Calculated properties

crystal, symmetry, case, method, remark, result, experiment
BaTeS3, #62, "(001) face, 11.0 Å thick", WC, -, VBM depth below vacuum 4.6 eV, -
Co2AlGe, Fm-3m, "neutral Al-on-Co antisite, 32-atom cell", PBEsol, doubtful, total magnetization of the cell 8.792 Bohr magnetons, -
Mg4Sb2N, #139, -, PET-OMAD-S (machine-learned potential), -, volume 19 Å3/atom, -
Te, #19, "(010) face, 12.7 Å thick", HISS+SOC, -, calculated direct band gap 1.009 eV, bulk Te (P3121): band gap 0.33 eV
MoCu3Se4, #215, "neutral vacancy on the selenium sublattice, 32-atom supercell, referenced to the pure elements", MACE-MPA-0 (machine-learned potential), -, defect formation energy 2.6 eV, -
Cd4Zn3SeTe6, R3m, "Bi substituting for Te (site 3 of 6), 1 in 18", PBEsol, "doubtful: the moment doesn't fit the electron count, so bands are partly filled on this k-mesh", total magnetization of the cell 0.556 Bohr magnetons; maximum site-projected spin moment 0.097 Bohr magnetons, -
TiAlO3, #62, -, r2SCAN, -, enthalpy of formation -3.2 eV per atom, -
La4AgGa, P4/mcc, "neutral La vacancy, 24-atom cell", OFR2, -, density of states within about 0.4 eV of the Fermi energy 1.252 states/eV per atom, -
YZr3Al8, #156, "neutral vacancy on the aluminum sublattice (site 2 of 4), 36-atom supercell, referenced to the pure elements", PBEsol, -, defect formation energy 2.5 eV, -
Sn4OF6, #19, "(001) face, 8.0 Å thick", r2SCAN, -, VBM depth below vacuum 6.0 eV, -
MgTe, #59, "(010) face, 7.0 Å thick", HSE06, -, surface energy 0.3 J m⁻², -
Mg9Si5, P63/m, "Mo substituting for Mg (11-fold site), 1 in 18", r2SCAN, -, substitutional energy 1.7 eV, -
Y3PtAl3Ge2, P-62m, "(10-10) surface, 6.0 Å film", LDA, -, work function 3.0 eV, -
Fe2ZrO5, #63, "neutral vacancy on the oxygen sublattice (next to 3 Fe and 1 Zr), 48-atom host supercell", HSE06, doubtful, calculated widest DOS gap near the Fermi level EF 1.113 eV, -
ZrV2Ga4, #139, "(101) face, 8.0 Å thick", HSE06, -, work function 4.6 eV, -
chalcopyrite AgInS2, -, "cobalt incorporated on the indium sublattice, sublattice concentration 1/8", r2SCAN, doubtful: two programs disagree under PBEsol, total magnetization of the cell 3.922 Bohr magnetons, -
Cs2RbI3, #71, "(100) face, 8.0 Å thick", HSE12s, -, calculated direct band gap 4.072 eV, -
FeAsSe, #14, "(100) face, 10.7 Å thick", HSE06, doubtful: it includes the strain energy of another functional's geometry, surface energy 1.1 J m⁻², -
clinopyroxene NaFeGe2O6, -, "(001) face, 10.5 Å thick", r2SCAN+rVV10, not the ground state, electron affinity χ 6.2 eV, -
Sr2PdCuAs4, Amm2, -, HSE06, doubtful: it includes the strain energy of another functional's geometry, enthalpy of formation -0.8 eV per atom, -
Co2TlSe2, #139, "(101) face, 7.3 Å thick", HSE06, "doubtful: the run may have ended in a false, metastable or unconverged electronic or spin state", maximum site-projected spin moment 0.092 Bohr magnetons, -
AuCuIn, I4/mmm, "(001) surface, 13.6 Å film", vdW-DF-cx, -, work function 4.2 eV, -
NbWCo10Pt2Al2, #44, -, PBEsol, -, density of states within about 0.4 eV of the Fermi energy 1.196 states/eV per atom; spin polarization near the Fermi level -30.82 %; maximum site-projected spin moment 0.940 Bohr magnetons; enthalpy of mixing ΔH_mix from the Amm2 end members NbCo5PtAl and WCo5PtAl 0.459 meV/atom, -
CaAlSi, I41md, -, r2SCAN, -, lowest ω_opt(Γ) (< 0 if imaginary) 134.7 1/cm, -
ordered Hf0.25Zr0.75CoNiIn, #215, -, LDA, doubtful, enthalpy of mixing ΔH_mix from the F-43m end members HfCoNiIn and ZrCoNiIn 0.047 meV/atom, -
VNi12Ga3, P4/mmm, -, r2SCAN, doubtful, enthalpy of formation -0.3 eV per atom, -
LaScAgGa, #216, "(110) face, 10.1 Å thick", PBEsol, -, density of states within about 0.2 eV of the Fermi energy 1.025 states/eV per atom, -
LiF2H, R-3m, "neutral Li vacancy, 32-atom cell, from the pure elements", LDA, doubtful: it includes the strain energy of another functional's geometry, defect formation energy 7.6 eV, -
ordered InP0.2As0.8, #44, "(100) face, 8.5 Å thick", r2SCAN, -, electron affinity χ 4.0 eV, -
Au2Zn3Sn2, #194, "neutral gold antisite on the zinc site (11-fold site), 42-atom supercell, referenced to the pure elements", r2SCAN, -, defect formation energy -0.5 eV, -
Cd6SSe2Te3, #115, "neutral cadmium antisite on the tellurium site (site 1 of 2), 24-atom host supercell", r2SCAN, -, average outward displacement of the defect's nearest neighbors 0.005 angstrom; displacement d_max of the most displaced host atom 0.199 angstrom, -
CaAgSb, Pnma, -, r2SCAN, doubtful: it includes the strain energy of another functional's geometry, enthalpy of formation -0.8 eV per atom, -